[DFT-r2SCAN] monoclinic V₃Ni₆Al (#11): formation energy = -0.3 eV/atom
[r²SCAN+rVV10] tetragonal Ru₂In₃ (#139): formation energy = 0.0 eV/atom
[DFT-r2SCAN] cerussite (PbCO₃) (#62): formation energy = -1.5 eV/atom [observed: formation enthalpy = -699.1 kJ/mol (orthorhombic, 298 K)]
[DFT-PBEsol] Ga5Al3GeO14 (P1): formation energy = -2.3 eV/atom
[DFT-r2SCAN] In2TaNbO6 (Imm2): formation energy = -2.4 eV/atom
[r²SCAN+rVV10] orthorhombic CsSi₃P₂ (#43): formation energy = -0.3 eV/atom
[DFT-r2SCAN] tetragonal Zr₂Sn₅Te₂ (#139): formation energy = -0.4 eV/atom
[BEEF-vdW] orthorhombic Sc₂PdGe₆ (#64): formation energy = -0.4 eV/atom
[DFT-HSE06] ilmenite-type LiNbO₃: formation energy = -2.6 eV/atom [observed: LiNbO3 (rhombohedral, R3c): formation enthalpy = -1342 kJ/mol, or -2.782 eV/atom (powder, 298 K, oxide melt solution calorimetry with thermochemical cycle)]
[r²SCAN+rVV10] KSbF5 (P1): formation energy = -2.7 eV/atom
[r²SCAN+rVV10] tetragonal BaAc₅Sb₂Te₄ (#123): formation energy = -1.8 eV/atom
[optB86b-vdW] 1T-PtS₂ (#164): formation energy = -0.4 eV/atom [observed: formation enthalpy = -26.64 kcal/mol (298 K)]